Simulation summary

When HfWO5 (Pmn21) (-1.2% uniaxial strain along [100]) is calculated with PET-OMat-S (machine-learned potential), the atomic volume is 15 Å³/atom.
We ran GGA-PBEsol on ordered W₀.₂₅Mo₀.₇₅ (No. 10) and found that its average DOS within approximately ±0.2 eV of the Fermi level is 0.580 states/eV per atom.
When HgCdZn₂S₄ (No. 111) is calculated with PET-OMat-S (machine-learned potential), the modulus of rigidity (Hill average) is 24.18 GPa, the E_Hill is 63.84 GPa, the elastic stiffness coefficient c11 is 77.81 GPa, the elastic stiffness coefficient c12 is 48.76 GPa, the elastic stiffness coefficient c13 is 49.63 GPa and the elastic stiffness coefficient c33 is 81.20 GPa.
When BaTiO3 (Amm2) (+3% uniaxial strain along [010], other dimensions held) is calculated with PW91, the computed min. direct gap is 2.787 eV. When unstrained BaTiO3 (tetragonal, P4mm) is measured, the smallest direct gap is 3.05 eV (single crystal, 298 K, from k^2 extrapolation, optical absorption edge).
We ran GFN1-xTB (tight binding) on a 2D sheet of molybdenum diselenide (+2.4% uniaxial strain in its plane, at right angles to a shortest lattice vector) and found that its computed min. direct gap is 1.202 eV.
We ran GGA-PBEsol on RuLaBa₂O₆ (No. 148) (remark: not the ground state) and found that its cell parameter a is 6.049 Å, its c-axis length is 14.50 Å, its mass density is 6.620 g cm⁻³ and its average nearest-neighbor distance ⟨d_NN⟩ is 2.147 Å.
When cesium lead iodide (No. 140) (+3.6% uniaxial strain along [100]) is calculated with GGA-PBEsol, the atomic volume is 47 Å³/atom. As measured, unstrained CsPbI3 (Pnma) has a volume of 47.46 Å³/atom (295 K, diffraction).
We ran PET-MAD-S 1.6 (machine-learned potential) on MoNaSe₃ (No. 221) and found that its polycrystalline longitudinal sound velocity is 3.939 km s⁻¹, its transverse acoustic velocity v_T in polycrystalline form is 0.999 km s⁻¹ and its θ_D from the mean sound velocity is 116.5 K.
We ran PBE+D3(BJ) on ReMo₃S₈ (No. 187) (-3% uniaxial strain along [1-100]) and found that its cell parameter a is 3.079 Å, its c-axis length is 24.16 Å, its mass density is 6.013 g cm⁻³, its average nearest-neighbor distance ⟨d_NN⟩ is 2.380 Å, its shortest S–X distance (X in the first shell) is 2.375 Å and its longest center-to-vertex distance in the S coordination polyhedron is 2.408 Å.
When ordered Mo₀.₅W₀.₅O₃ (No. 99) (+3% uniaxial strain along [100]) is calculated with PET-MAD-S 1.6 (machine-learned potential), the atomic volume is 14 Å³/atom.
When W₄V₆Hf₃As (No. 194) is calculated with GGA-PBE, the computed E_CBM − E_VBM over the mesh k-points only (may exceed the true E_g, taken as 0 if below 0.1 eV) is 0.00 eV.
When Ca2ZnN2 (I4/mmm) (+2.4% uniaxial strain along [110], other dimensions held) is calculated with HSE06@PBE, the computed E_g is 1.8 eV. Experiment gives unstrained Ca2ZnN2 (crystalline Ca2ZnN2, I4/mmm) a band gap of 1.6 eV (powder).
When SnMg₂GeN₄ (No. 7) (+1% uniaxial strain along [001]) is calculated with GGA-PBEsol, the direction-averaged hole mass m_h (harmonic mean) is 0.493 m₀, the strain energy per atom is 0.685 meV atom⁻¹ and the uniaxial stress σ (positive in tension) is 1.820 GPa.
When Mg₂Na₄SeS₃ (No. 1) is calculated with SevenNet-l3i5 (machine-learned potential), the bulk elastic modulus is 23 GPa.
When SrBaF₂Cl₂ (No. 74) (+1.5% uniaxial strain along [001]) is calculated with r²SCAN, the direction-averaged hole mass m_h (harmonic mean) is 1.785 m₀, the strain energy per atom is 0.508 meV atom⁻¹ and the uniaxial stress σ (positive in tension) is 0.602 GPa.
We ran HSE06@PBE on wurtzite beryllium oxide (No. 186) (-1% biaxial strain in the (0001) plane) and found that its computed E_g is 9.7 eV. In the lab, unstrained BeO (wurtzite, P63mc) shows a band gap of 10.6 eV.
When Cu₃Co₃VNb (No. 115) is calculated with GGA-PBE, the average DOS within approximately ±0.2 eV of the Fermi level is 0.990 states/eV per atom, the spin polarization P close to the Fermi level is 38.22 % and the maximum site-projected spin moment is 0.987 μB.
We ran GGA-PBEsol on lithium stannate (No. 15) (remark: doubtful: it includes the strain energy of another functional's geometry) and found that its formation energy from the elements is -2.0 eV per atom.
When a 2D sheet of SnPbS₂ is calculated with GGA-PBEsol, the direction-averaged hole mass m_h (harmonic mean) is 0.363 m₀.
When La2ScFeO6 (R-3) is calculated with r²SCAN, the direction-averaged hole mass m_h (harmonic mean) is 1.108 m₀ and the maximum site-projected spin moment is 4.113 μB.
We ran GFN1-xTB (tight binding) on CSi₃ (No. 166) and found that its atomic volume is 16 Å³/atom.
When lanthanum lutetium oxide (No. 167) is calculated with MACE-MPA-0 (machine-learned potential), the atomic volume is 15 Å³/atom.
We ran GGA-PBEsol on HfZr2NbO8 (P-4m2) and found that its mass density is 7.446 g cm⁻³, its average nearest-neighbor distance ⟨d_NN⟩ is 2.062 Å, its cell parameter a is 3.564 Å, its c-axis length is 10.21 Å and its average Nb-site bond length (4 nearest neighbors) is 2.041 Å.
We ran GGA-PBE on RhRu (No. 166) (remark: doubtful: the average over energy may be far from the value at the Fermi level itself, and can even change the other way) and found that its average DOS within approximately ±0.2 eV of the Fermi level is 1.062 states/eV per atom.